Simulation summary

Compound & Space group & Case & Functional & Calculated E$_{gap}$ [eV] & lab value \\
\hline
α-GeS & - & 2D sheet, 2 layers & HSE06@PBE & 2.12 & GeS (Pnma): band gap 1.6 eV (nanostructure, 60 layers, absorption edge) \\
GeSiO$_4$(110) & No. 20 & 15.2 Å film & PBE & 3.94 & - \\
Ru2Ir & Immm & (100) surface, 9.5 Å film & PBE & 0.00 & - \\
ZrSiTe & P4/nmm & (100) surface, 5.5 Å film & PBE & 0.00 & - \\
Hf2TiC3 & P-3m1 & (10-10) surface, 5.5 Å film & PBE & 0.00 & - \\
BN & No. 187 & - & optB86b-vdW & 4.31 & optical gap 6.04 eV (deep-UV cryogenic micro-photoluminescence of the exciton) \\
PtS$_2$ & No. 164 & 2D sheet, 3 layers & HSE06 & 1.09 & PtS2 (P-3m1): optical gap 1.6 eV (nanostructure, 1 layer) \\
γ-CuBr(110) & No. 216 & 4.0 Å film & GLLB-SC & 3.65 & bulk CuBr (zinc blende, F-43m): band gap 3.05 eV (298 K) \\